PET-MAD-S 1.6 (machine-learned potential) gives the (11-20) face of CsICl2 (caesium dichloroiodide) in R-3m (6.0 Å thick film) a surface energy of 0.1 J/m².
PBE gives the (100) face of O6Pb2SnTi in I4/m (11.4 Å thick film) a computed band gap of 2.0 eV.
PBE+rVV10L gives the (100) face of Pd4S (tetrapalladium sulfide) in P-421c (7.7 Å thick film) a work function of 4.9 eV.
PET-OMat-S (machine-learned potential) predicts that ordered Sc0.6In0.4N in Immm has a formation energy of -1.0 eV per atom.
LDA predicts that a neutral Sn-on-Te antisite (next to 5 Pb and 1 Sn) in Pb4SnTe5 in C2/m (30-atom cell, from the pure elements) (remark: doubtful: it includes the strain energy of another functional's geometry) has a formation energy of 1.6 eV.
LDA gives BrMoTe4 in P-1 a computed band gap of 0.8 eV.
r2SCAN gives LaSc4AlN6 in C2/m a lattice constant a of 5.577 Å, a lattice constant b of 9.980 Å, a lattice constant c of 5.534 Å, a density of 4.860 g/cm³, a mean distance to the nearest neighbour of 2.157 Å and a mean distance from Al to its 2 nearest neighbours of 1.975 Å.
PBE predicts that the (001) face of TlCl (thallous chloride) in Fm-3m (6.5 Å thick film) has a surface energy of 0.0 J/m².
SCAN predicts that the (11-20) face of hexagonal-diamond germanium (12.2 Å film with H-terminated surfaces) has an electron affinity of 3.5 eV.
PBE gives W substituting for Zr in ZrTiN2 in P3m1 (1 in 9) a density of states within about 0.4 eV of the Fermi level of 0.334 states/eV per atom.
Experiment gives GaN (P63mc) a band gap of 3.4 eV (wurtzite, at Γ). optB86b-vdW gives wurtzite GaN in P63mc a computed band gap of 1.9 eV.
WC predicts that the (100) surface of MnVO4 in Pmn21 (4.3 Å film) (remark: doubtful: the gap is so narrow that the bands may be crossed or inverted) has a computed band gap of 0.1 eV.
PBEsol predicts that NaLiAl2O4 in C2221 has a longitudinal speed of sound in a polycrystal of 7.390 km/s, a transverse speed of sound in a polycrystal of 4.051 km/s and an elastic Debye temperature of 594.0 K.
PBEsol gives the (100) face of O4TiV in P-421m (4.6 Å thick film) a work function of 5.2 eV.
Experimentally, AlP (F-43m) has a band gap of 2.45 eV (300 K). HSE06@PBE predicts that wurtzite AlP in P63mc has a computed widest gap near the Fermi level of 2.671 eV and a computed gap between filled and empty levels of 2.671 eV.
PBEsol+D3(BJ) gives ordered AlAs0.75P0.25 in P-43m a Vickers hardness (empirical estimate) of 6.202 GPa, a longitudinal speed of sound in a polycrystal of 6.232 km/s, a transverse speed of sound in a polycrystal of 3.436 km/s and an elastic Debye temperature of 408.8 K.
Experimentally, GeS (Pnma) has a band gap of 1.6 eV (nanostructure, 60 layers, absorption edge). r2SCAN predicts that a sheet of orthorhombic GeS in Pnma (1 layer) has a computed band gap of 1.9 eV.
PBEsol gives the (100) face of AlB2Fe2 MAB phase (7.2 Å thick film) a mean distance to the nearest neighbour of 1.981 Å, a distance between the film's outermost nuclei of 5.858 Å and a shortest distance between two atoms of 1.757 Å.
PBE gives Pd4Sb4Se3Te in R3 (remark: doubtful: it includes the strain energy of another functional's geometry) a formation energy of -0.3 eV per atom.
PBE gives the (11-20) face of CdSSeZn in R3m (8.0 Å thick film) an electron affinity of 3.9 eV.
PET-OMAD-S+D3(BJ) (machine-learned potential) gives ordered ZnS0.5Se0.5 in P3m1 a volume of 20 Å³ per atom.
Experiment gives MgI2 (P-3m1) a = 4.14 Å (CdI2 type) and a density of 4.43 g/cm³ (hexagonal). PBE+D3(BJ) gives CdI2-type magnesium diiodide in P-3m1 a lattice constant a of 4.124 Å, a lattice constant c of 6.825 Å, a density of 4.595 g/cm³, a mean distance to the nearest neighbour of 2.912 Å and a mean spacing of the layers of 6.825 Å.
optB88-vdW predicts that Si at the N position (SiN) in AcN (actinium mononitride) in P63mc (16.7% Si-doped) (remark: doubtful: a missing or small moment may come from starting with too little spin, or none) has a density of states within about 0.4 eV of the Fermi level of 0.667 states/eV per atom.
As measured, bulk MgO (Fm-3m) has a band gap of 7.8 eV. RPBE predicts that the (10-10) surface of h-MgO in P63/mmc (9.1 Å film) has a computed smallest direct gap of 3.105 eV.
PBEsol gives SnTe2Zn in P4/mmm a shear modulus (Hill average) of 21.43 GPa, a Young's modulus (Hill average) of 56.62 GPa, an energy of mixing from SnTe and ZnTe in the Fm-3m structure of 57.96 meV/atom, a Poisson's ratio (Hill average) of 0.321, a longitudinal speed of sound in a polycrystal of 3.471 km/s and a transverse speed of sound in a polycrystal of 1.782 km/s.
revPBE predicts that the (11-20) face of ordered ZnS0.75Se0.25 in P3m1 (5.7 Å thick film) (remark: doubtful: it includes the strain energy of another functional's geometry) has a surface energy of 0.4 J/m².
PBEsol gives the (11-20) face of FeNi in P-6m2 (3.7 Å thick film) a magnetic moment of 1.8 μB per atom.
r2SCAN predicts that the (110) face of LaOS in Cmce (10.9 Å thick film) has an ionization energy of 3.8 eV.
PBEsol gives a (111) film of Fe3Pt (about 9 Å thick, with Cu for the outermost Fe) a magnetic moment of 1.2 μB per atom.
As measured, TiO2 (rutile, P42/mnm) has an electron affinity of 3.9 eV (approximate). PBEsol predicts that the (001) face of TiO2 (titania) in Pnma (4.5 Å thick film) has an electron affinity of 4.2 eV.
revPBE gives the (10-11) surface of AuAg2 in P-3m1 (7.2 Å film) a density of states within about 0.2 eV of the Fermi level of 0.344 states/eV per atom.
MACE-MPA-0 (machine-learned potential) gives CHfN4Zr4 in R3m a formation energy of -1.6 eV per atom.